DFT results

CaMgAsI in Pmm2 | PBE+D3 (remark: doubtful) | directional harmonic mean hole mass ⟨1/mh*⟩⁻¹ 1.875 m₀
W2GeSi3 in Cm, +2% uniaxial strain along [001] | PBEsol | V/N 13.9 Å^3/atom
SnSiGeO6 in #1, biaxial ε∥ = -4.5%, (001) plane | PBE (remark: doubtful) | directional harmonic mean hole mass ⟨1/mh*⟩⁻¹ 4.187 m₀
CrO3 in #40 | PBE+D3(BJ) | calculated minimum direct energy gap 2.042 eV; vs experiment: optical gap 2.0 eV (crystalline)
KNaNiF4 in Fmm2, at 7.5 GPa | PBE | net spin moment 0.00 μB/atom
Zr2Ta3C5 in #12 | PBE | calculated electronic band gap 0.00 eV
Hf2Nb2VC5 in R3m, at 1.5 GPa | SCAN | calculated electronic band gap 0.00 eV
Sc4InB2N7 in #8, biaxial ε∥ = -1%, (001) plane | SevenNet-0 (machine-learned potential) | E(ε) − E(0) 1.551 meV atom⁻¹ | ⟨σ∥⟩ (tension positive) -2.062 GPa
CaRuO2Se in #123 | PBE | density 5.146 g/cm^3 | average nearest-neighbor distance ⟨dNN⟩ 2.259 Å | length of lattice vector a 3.914 Å | unit cell dimension c 5.311 Å | ⟨dNN⟩ (Se site, 6-fold coordination) 2.730 Å
Cd4V2O7 in #64 | r2SCAN | largest local magnetic moment (spin contribution) 1.760 μ_B
hexagonal Mg2Ni | EAM (force field) (remark: doubtful: it relaxed to a cell whose proportions differ from the given one's by over 8%) | V/N 19.2 Å^3/atom; vs experiment: volume 17.17 Å³/atom (diffraction)
PbGeCO in #160 | PBE | V/N 16.8 Å^3/atom
Sc5InN6 in #12 | PBEsol | directional harmonic mean hole mass ⟨1/mh*⟩⁻¹ 0.518 m₀
BiSbTe3, nanosheet, +1.6% equibiaxial in-plane strain | PBEsol+D3(BJ) | CBM depth below vacuum 4.38 eV
ZrSnO4 in #7 | SCAN | electron band mass 0.54 m₀
CsLiZnF4 in #123, 2 GPa | PBEsol | electron band mass 0.52 m₀
Mn3TeO6 in #146 | RPBE | net spin moment 0.50 μB/atom
Ta3Nb2C5 in #166, biaxial ε∥ = +1%, (0001) plane | PBEsol | V/N 11.1 Å^3/atom
SrGeO3 in #155, 15 GPa | PBE | V/N 11.9 Å^3/atom; vs experiment: SrGeO3 (C2/c) at ambient pressure: volume 15.91 Å³/atom (293 K, diffraction)
PdCo2Si6 in #164, biaxial ε∥ = -1.5%, (10-10) plane | PET-OMAD-S (machine-learned potential) | V/N 13.3 Å^3/atom
GaInO3 in #194 | r2SCAN | electron band mass 0.22 m₀
Ni15Al4Ge in #123 | PBEsol | V/N 10.9 Å^3/atom
In3BP4 in #215 | r2SCAN | V/N 21.5 Å^3/atom
rock-salt CsCl in Fm-3m | PBE+D3(BJ) | calculated electronic band gap 5.01 eV; vs experiment: CsCl (Pm-3m): band gap 8.2 eV
KYAg8 in C2/m, -4.5% biaxial strain in the (001) plane | r2SCAN | calculated electronic band gap 0.00 eV
rock-salt VC in #225 | r2SCAN | V/N 8.9 Å^3/atom; vs experiment: volume 9.14 Å³/atom (diffraction)
CrFeB8 in #12 | PET-OMat-S (machine-learned potential) | arithmetic mean of the Voigt and Reuss shear moduli 214.1 GPa | polycrystalline Young's modulus (Hill) 507.1 GPa | polycrystalline Poisson's ratio ν (Hill average) 0.184 | aggregate compressional wave velocity VP 11.23 km/s | transverse acoustic velocity vT in polycrystalline form 6.984 km/s | Debye temperature from elastic wave velocities 1179 K
W2S3Te in #156 | LDA | calculated electronic band gap 0.46 eV
BaPbSn2O6 in #123, biaxial ε∥ = -1.6%, (001) plane | PBE | calculated electronic band gap 0.94 eV
Bi4TeSe3 in R-3m, +1% biaxial strain in the (0001) plane | PBEsol | electronic density of states near the Fermi level (within about 0.2 eV) 0.531 states/eV per atom | E(ε) − E(0) 1.529 meV atom⁻¹ | ⟨σ∥⟩ (tension positive) 0.855 GPa
MnFeNi6 in #225 | PBEsol | net spin moment 1.24 μB/atom
Al4Sb3As in #215 | r2SCAN+rVV10 | calculated electronic band gap 1.11 eV